Simulation summary

compound	symmetry	method	calculated band gap [eV]	measured
Hg$_4$O$_2$BrF	P$\bar{1}$, No. 2	DFT-HSE06	2.34	-
LiNbO3-type ZnSnO3	R3c	DFT-HSE06	3.15	band gap 3.4 eV
MnSO$_4$·H$_2$O	C2, No. 5	r2SCAN+U	4.59	-
barium thioaluminate	Fdd2, No. 43	DFT-HSE06	4.27	BaAl2S4 (cubic, Pa-3): band gap 4.1 eV
CuNI	Pnnm, No. 58	DFT-HSE06	2.90	-
AcNbO$_4$	P2/c, No. 13	DFT-HSE06	5.03	-
CaB$_6$C$_2$	Cmmm, No. 65	DFT-r2SCAN	0.00	-
TlCu3S2	P-3m1	HSEsol	1.64	-
indium(I) bromide	Fm$\bar{3}$m, No. 225	DFT-HSE06	1.77	InBr (Cmcm): band gap 2.13 eV (an indirect exciton gap, at 2 K, by wavelength-modulated absorption, on a single crystal)
HgAl$_2$Te$_4$	I$\bar{4}$2m, No. 121	DFT-HSE06	1.78	-
KCo$_2$F$_6$	Imma, No. 74	r2SCAN+U	0.46	-
BaPoO3	R-3c	DFT-HSE06	0.25	-